Computed values

PET-OMAD-S (machine-learned potential) gives Co2RhAl3 in P-3m1 a transverse speed of sound in a polycrystal of 3.751 km/s and an elastic Debye temperature of 544.2 K. DFT (PBEsol) gives NiAs-type PdSb a volume of 20.2 Å³/atom. When PdSb (P63/mmc) is measured, the volume is 20.10 Å³/atom (diffraction). WC predicts that KLiSe in No. 129 (keeping the KLiTe lattice) has a computed band gap of 1.94 eV. DFT (PBEsol) predicts that InGaNSb in No. 160 has a bulk modulus of 71 GPa. DFT (PBEsol) predicts that NbP in No. 109 (under an applied pressure of 6 GPa) has a change in volume of -2.809 %. MACE-MPA-0+D3(BJ) (machine-learned potential) gives cubic Na₂S (-1% equibiaxial strain in (001)) a volume of 22.2 Å³/atom. As measured, unstrained Na2S (Fm-3m) has a volume of 23.39 Å³/atom (diffraction). DFT-LDA predicts that ZnO in F-43m (+3% biaxial strain in the (111) plane) has a volume of 11.9 Å³/atom. Experiment gives unstrained ZnO (P63mc) a volume of 11.90 Å³/atom (293 K, diffraction). r2SCAN meta-GGA predicts that Hf2NbC2N in P3m1 has a volume of 11.8 Å³/atom. DFT (PBEsol) gives normal spinel Mg2SnO4 in Fd-3m a mean electron mass of 0.26 m_e. MACE-MPA-0 (machine-learned potential) predicts that Ta2NbC3 in I4/mmm (remark: without LO-TO splitting) has a top optical phonon of 608 cm-1. DFT (PBEsol) predicts that delafossite AgInO₂ (+3.6% equibiaxial strain in (0001)) has a strain normal to the (0001) plane of -2.048 %. r2SCAN meta-GGA gives Pt₂Al₃ in No. 164 (+1% [0001] uniaxial strain) a volume of 16.0 Å³/atom. r2SCAN meta-GGA predicts that IrCu in No. 59 (remark: without LO-TO splitting) has a top optical phonon of 224 cm-1. PET-OMAD-S (machine-learned potential) predicts that Sb₄C₃ in No. 166 has an energy of formation of 1.17 eV/atom. DFT (PBEsol) gives rhombohedral LaAlO3 in R-3c (remark: without LO-TO splitting) a top optical phonon of 754 cm-1. MS2 gives HfNiGe in No. 216 a mean electron mass of 0.61 m_e. DFT (PBEsol) gives CsCl-type ZrRu a density of states within about 0.4 eV of the Fermi level of 0.376 states/eV per atom, a shear modulus (Hill average) of 84.26 GPa, a Young's modulus (Hill average) of 221.6 GPa, an elastic constant C11 of 354.8 GPa, an elastic constant C12 of 121.8 GPa and an elastic constant C44 of 67.68 GPa. PBE+D3(BJ) gives berndtite (SnS₂) in No. 164 an elastic constant C13 of 13.68 GPa, an elastic constant C33 of 29.82 GPa, an elastic constant C44 of 11.32 GPa and a Poisson's ratio (Hill average) of 0.233. Measurements on it find a C33 of 39 GPa (2H (also labelled 1T), trigonal berndtite, single crystal, 295 K, rho*v_L^2 from time-domain Brillouin scattering velocity). DFT (PBEsol) predicts that ScAlN2 in P-4m2 (-2.4% biaxial strain in the (001) plane) has a bulk modulus of 182 GPa. PET-OMat-S (machine-learned potential) gives GaAlP2 in P3m1 (+1% uniaxial strain along [0001]) a volume of 21.0 Å³/atom. DFT (PBEsol) predicts that Cu has an electron-phonon coupling constant λ of 0.118 and an electrons' mean free path at 300 K of 40.48 nm. In the lab, it shows an electron–phonon coupling constant of 0.08 (femtosecond pump-probe reflectivity). DFT (PBEsol) predicts that wurtzite InN in P63mc (at 20 GPa) has a lattice constant a of 3.406 Å, a lattice constant c of 5.471 Å, a density of 7.783 g/cm³, a mean distance to the nearest neighbour of 2.072 Å, a shortest distance from In to its first shell of neighbours of 2.072 Å and a longest distance from In to its first shell of neighbours of 2.082 Å. In experiments on InN (P63mc) at ambient pressure, a = 3.53, c = 5.69 Å. In experiments on InN (wurtzite, P63mc) at ambient pressure, the density is 6810 kg/m³ (300 K). DFT (PBEsol) gives RhNiAl₂ in No. 123 an energy of formation of -0.87 eV/atom. EAM (force field) gives CoCu₂Al in No. 123 (remark: doubtful: it relaxed to a cell whose proportions differ from the given one's by over 8%) a lowest optical phonon at the zone centre (negative if imaginary) of 139.1 cm⁻¹.